Simulation summary

crystal  symmetry  case  theory  remark  result  experimental value
Ba1 Hf1 O6 Sc1 Sr1  F-43m, no. 216  -  HSE06  -  density of states within about 0.2 eV of the Fermi energy 0.479 states/eV per atom; Hill shear modulus 81.51 GPa; Hill Young's modulus EH 206.4 GPa; C11 285.8 GPa; C12 77.99 GPa; C44 69.25 GPa  -
Ag3 Nb2 Ru1  P63/mmc, no. 194  -  r2SCAN  -  minimum optical phonon frequency ω_min at the Γ point (imaginary modes negative) -80.66 cm^-1  -
Co1 Fe5 Mn6  Immm, no. 71  -  PET-OMat-S (machine-learned potential)  -  volume 11.0 A^3/atom  -
H1 Ni1 S2  Pmn21, no. 31  -  PBEsol+DMFT  -  largest persistent d-electron local moment in the paramagnet 0.101 μ_B; instantaneous d-shell moment (maximum over sites) 1.096 μ_B; m*/m_band 1.216  -
Hg1 Pb2 Sn3 Te6  C2/m, no. 12  -0.8% uniaxial strain along [010]  r2SCAN  -  calculated band gap Eg 0.00 eV  -
Au3 W1  Pmmn, no. 59  +0.75% uniaxial strain along [010]  BLYP  -  volume 18.3 A^3/atom  -
In3Al2P5  C2/m  -1.2% biaxial strain in the (001) plane  PET-OMat-S (machine-learned potential)  -  elastic strain energy 2.638 meV atom⁻¹; mean biaxial stress (tension positive) -1.853 GPa  -
La2 Pt3 Sn4 Zn1  P-4m2, no. 115  -1.5% biaxial strain in the (001) plane  PBEsol  -  volume 22.1 A^3/atom  -
Ge2 Si3 Sn1  I-4m2, no. 119  -  LAK  -  effective mass of electrons 0.30 mₑ  -
RbIF6  R-3m  -  HSE06  -  calculated band gap Eg 5.11 eV  -
Ir2NiCuAl2  P4mm  -  PBEsol  -  density of states within about 0.4 eV of the Fermi energy 0.541 states/eV per atom  -
Ir1 Mn1 Ni1 Ta1  Pmmm, no. 47  -  r2SCAN  doubtful; without LO-TO splitting  highest Γ-point phonon frequency 270 cm^-1  -
Pd1 Pt3 Sn2 Y2  P3m1, no. 156  -  HSE06  -  C33 184.7 GPa; C44 52.91 GPa; Poisson's ratio (Voigt–Reuss–Hill average) 0.313; polycrystalline longitudinal sound velocity 4.256 km s⁻¹; transverse elastic wave velocity in the polycrystal 2.222 km s⁻¹; Debye temperature from elastic constants 272.1 K  -
CdZn3O4  R-3m  -2% biaxial strain in the (0001) plane  PBEsol  -  median energy of optical transitions 6.523 eV; elastic strain energy 7.846 meV atom⁻¹; mean biaxial stress (tension positive) -5.878 GPa  -
In1 Pt1 Ti6  Pm-3, no. 200  at 1.5 GPa  r2SCAN  -  volume 16.6 A^3/atom  -
Ca2 Ir1 O4  Cmce, no. 64  at 8 GPa  PBEsol  -  density of states within about 0.4 eV of the Fermi energy 0.467 states/eV per atom  -
Ni1 Ta4  Fmmm, no. 69  -  LDA  -  density of states within about 0.2 eV of the Fermi energy 1.132 states/eV per atom  -
Mo2RhS2Se4  P3m1  -  r2SCAN+rVV10  -  heat of formation -0.55 eV atom⁻¹  -
Sc5PdIn4  P4/mmm  -  r2SCAN  -  heat of formation -0.62 eV atom⁻¹  -
Cd1 Co6 Cu2 Si3  Cmmm, no. 65  -  PET-OMat-S (machine-learned potential)  -  heat of formation -0.22 eV atom⁻¹  -
ZnIn2Se4 (zinc indium selenide)  R3m, no. 160  -  HSE06+D3  -  volume 26.2 A^3/atom  ZnIn2Se4 (I-4): volume = 26.60 Å³/atom (diffraction)
Cu7 Li3  C2/m, no. 12  -  PET-MAD-S 1.6 (machine-learned potential)  -  minimum optical phonon frequency ω_min at the Γ point (imaginary modes negative) 79.05 cm^-1  -
Al5 Ga3 N7 Sb1  P3m1, no. 156  -  PBEsol  -  heat of formation -0.92 eV atom⁻¹  -
Ge1 Pb11  P31m, no. 157  -  PET-OMAD-S (machine-learned potential)  -  Hill shear modulus 9.95 GPa; Hill Young's modulus EH 26.92 GPa; C11 44.15 GPa; C12 24.77 GPa; C13 20.70 GPa; C33 52.78 GPa  -